PbSb2O6-type NiSb2O6, under 6 GPa by HSE06 → maximum local spin moment 1.769 Bohr magnetons; vs experiment: NiSb2O6 (P42/mnm) at ambient pressure: ordered moment 1.6 μB (for Ni, 1.5 K, neutron powder diffraction)
orthorhombic FePd3 (Pmmn), ↑↓↑↓ spin order by LDA → maximum local spin moment 3.216 Bohr magnetons, energy referenced to the calculation started from parallel spins 153.0 meV per Fe atom; vs experiment: FePd3 (Cu3Au type, Pm-3m): ordered moment 2.7 μB (for Fe)